DFT results

neptunyl fluoride, 2D sheet, bilayer, 0° twist, O atop O by rev-vdW-DF2 → lattice constant a 4.187 Å, mean distance to the nearest neighbour 2.032 Å, height between the outermost atoms 10.20 Å, spacing of the two layers' centres 6.643 Å
Ir2In3 [P-3m1] by r²SCAN → lattice constant a 4.510 Å, lattice constant c 5.516 Å, density 12.46 g/cm³, mean distance to the nearest neighbour 2.725 Å, mean distance from In to its 6 nearest neighbours 2.810 Å
gold difluoride [Immm] by r²SCAN+D3(BJ) → lattice constant a 3.448 Å, density 8.296 g/cm³, mean distance to the nearest neighbour 2.112 Å, mean distance from Au to its 4 nearest neighbours 2.112 Å
CuAl2-type Ta2Ni by r²SCAN → lattice constant a 6.195 Å, lattice constant c 4.841 Å, density 15.03 g/cm³, mean distance to the nearest neighbour 2.558 Å, mean distance from Ni to its 10 nearest neighbours 2.585 Å [experiment: a = 6.197, c = 4.86 Å (diffraction)]
YPtPdIn [P6_3mc] by r²SCAN → lattice constant a 4.562 Å, lattice constant c 8.984 Å, density 10.36 g/cm³, mean distance to the nearest neighbour 2.812 Å, mean distance from Pd to its 11 nearest neighbours 2.952 Å
Te2Se, sheet by HSE06+D3 → lattice constant a 4.037 Å, mean distance to the nearest neighbour 2.862 Å, height between the outermost atoms 3.411 Å
MgSnSi2O6, 2D sheet, bilayer, parallel stacking, Sn over Mg by HSE06+D3 → lattice constant a 4.743 Å, mean distance to the nearest neighbour 1.822 Å, height between the outermost atoms 10.21 Å, spacing of the two layers' centres 6.629 Å
Ag2GeSTe2 [Cmc2_1] by HSE06 → lattice constant a 13.30 Å, lattice constant b 7.443 Å, lattice constant c 6.817 Å, density 5.668 g/cm³, mean distance to the nearest neighbour 2.475 Å, mean distance from Ge to its 4 nearest neighbours 2.448 Å
ScCu4Sn [F-43m] by r²SCAN → lattice constant a 7.050 Å, density 7.920 g/cm³, mean distance to the nearest neighbour 2.629 Å, mean distance from Cu to its 6 nearest neighbours 2.493 Å
Pd3Cd [P6_3/mmc] by r²SCAN → lattice constant a 5.634 Å, lattice constant c 4.630 Å, density 11.26 g/cm³, mean distance to the nearest neighbour 2.802 Å, mean distance from Pd to its 12 nearest neighbours 2.822 Å
La2Lu2Ge2O [I4/mmm] by r²SCAN → lattice constant a 4.486 Å, lattice constant c 16.26 Å, density 8.011 g/cm³, mean distance to the nearest neighbour 2.641 Å, mean distance from Ge to its 9 nearest neighbours 3.162 Å
SrNiSnGe2 [I4mm] by r²SCAN → lattice constant a 4.516 Å, lattice constant c 10.26 Å, density 6.514 g/cm³, mean distance to the nearest neighbour 2.623 Å, mean distance from Sr to its 17 nearest neighbours 3.439 Å
Rb6TeSe5 [P31m] by r²SCAN → lattice constant a 9.486 Å, lattice constant c 6.296 Å, density 3.503 g/cm³, mean distance to the nearest neighbour 2.993 Å, mean distance from Rb to its 6 nearest neighbours 3.553 Å
TlRbLi2Te2 [P4mm] by PBEsol → lattice constant a 4.773 Å, lattice constant c 7.879 Å, density 5.171 g/cm³, mean distance to the nearest neighbour 3.005 Å, mean distance from Te to its 4 nearest neighbours 2.809 Å
WC-type molybdenum mononitride by r²SCAN → lattice constant a 2.861 Å, lattice constant c 2.842 Å, density 9.062 g/cm³, mean distance to the nearest neighbour 2.179 Å, mean distance from Mo to its 6 nearest neighbours 2.179 Å [experiment: a = 2.87, c = 2.81 Å (Bh); MoN (hexagonal): density = 9.18 g/cm³ (theoretical (full) density)]
AuCu3 [I4/mmm] by r²SCAN → lattice constant a 3.742 Å, lattice constant c 7.469 Å, density 12.31 g/cm³, mean distance to the nearest neighbour 2.643 Å, mean distance from Cu to its 12 nearest neighbours 2.644 Å